Sn2GeSi2CN8 [Pm] / DFT-LDA (remark: doubtful: the cell and its end members may not have kept one structure) / energy of mixing from Sn2GeSi3N8 and Sn2GeC3N8 in the Pm structure 0.115 meV/atom
Si3C2Ge [I-4m2], (100) surface, 8.2 Å film / DFT (PBE) / density of states within about 0.2 eV of the Fermi level 0.181 states/eV per atom
rhombohedral Ti2CN [R-3m] / DFT-LDA / density of states within about 0.2 eV of the Fermi level 0.323 states/eV per atom / mean Fermi velocity 6.118 10⁵ m/s
hexagonal Re2C [P63/mmc], point defect Mn_Re, 1/16 substitution / r2SCAN meta-GGA / density of states within about 0.4 eV of the Fermi level 0.276 states/eV per atom
Al2AsSb [P-4m2] / r2SCAN+D3(BJ) / mean electron mass 0.19 electron masses
GeH, neutral point defect V_Ge in a sheet, 36-atom simulation cell / rSCAN / ionization potential 5.15 eV
Pb3GeSi3C5 [P3m1], Bi substituting for Pb (site 1 of 3), 1 in 9 / vdW-DF-C09 (remark: doubtful) / net spin moment of the cell 0.132 μB / largest spin moment on one atom 0.023 μB
monoclinic ordered Zr0.25Ti0.75Si [Pm], neutral point defect B_i, 32-atom simulation cell / DFT (PBE) (remark: doubtful: the average over energy may be far from the value at the Fermi level itself, and can even change the other way) / density of states within about 0.4 eV of the Fermi level 0.420 states/eV per atom
WMoS2Se2 [Cm], sheet, 2 layers / DFT (PBEsol) / calculated smallest direct gap 1.328 eV [lab value: WMoS2Se2 (alloy, P63/mmc): optical gap 1.74 eV (nanostructure, UV-Vis absorbance)]
epsilon-HfH2, neutral point defect V_Hf, 48-atom simulation cell / r2SCAN meta-GGA / mean outward shift of the defect site's first shell of neighbours 0.012 Å / largest shift of a host atom 0.060 Å
orthorhombic NiSi [Pmmn], (001) slab, film 4.7 angstroms in thickness / DFT (PBEsol) / work function 4.44 eV [lab value: NiSi (Pnma): work function 4.82 eV]
orthorhombic K2Au2GeSe4 [Fddd], (010) slab, film 7.0 angstroms in thickness / DFT (PBE) / ionization potential 5.11 eV
tetragonal LiLaAg2 [P4/mmm] / DFT (PBEsol) / density of states within about 0.4 eV of the Fermi level 0.607 states/eV per atom
hexagonal VS2 [P63/mmc] / DFT (PBEsol) / net moment 0.17 μB per atom
BaSrTi2O6 [R3m] / HSE06 hybrid DFT (remark: doubtful: it includes the strain energy of another functional's geometry) / energy of mixing from BaTiO3 and SrTiO3 in the R3m structure 8.408 meV/atom
GaAl2N3 [P63mc], neutral N vacancy (next to 1 Al and 3 Ga), 48-atom cell / DFT (PBE) (remark: doubtful) / net spin moment of the cell 0.125 μB / largest spin moment on one atom 0.006 μB
NbSSe, sheet / DFT (PBEsol) / lattice constant a 3.361 Å / height between the outermost atoms 3.226 Å
CoF2 [P42/mnm], Cu substituting for Co, 1 in 8 / DFT (PBE) (remark: doubtful: the moment doesn't fit the electron count, so bands are partly filled on this k-mesh) / calculated widest gap near the Fermi level 0.596 eV / calculated gap between filled and empty levels 0.000 eV
beta-SiC, point defect In_Si, 1/27 substitution / DFT (PBE) (remark: doubtful: the moment doesn't fit the electron count, so bands are partly filled on this k-mesh) / net spin moment of the cell 0.778 μB / largest spin moment on one atom 0.063 μB
wurtzite MgSe, (11-20) slab, film 6.3 angstroms in thickness / PW91 / electron affinity 2.99 eV
Mn2CoNi [P4/mmm], (110) surface, 6.1 Å film / PW91 / net moment 2.10 μB per atom
monoclinic GaAlO3, (100) slab, film 11.7 angstroms in thickness / DFT (PBEsol) / ionization potential 6.84 eV
trigonal In3AsSb2 [P3m1], point defect Pb_In (next to 1 As and 3 Sb), 1/12 substitution / DFT (PBE) / density of states within about 0.4 eV of the Fermi level 0.125 states/eV per atom
PdAuSn8 [C222] / DFT (PBEsol) / density of states within about 0.2 eV of the Fermi level 0.420 states/eV per atom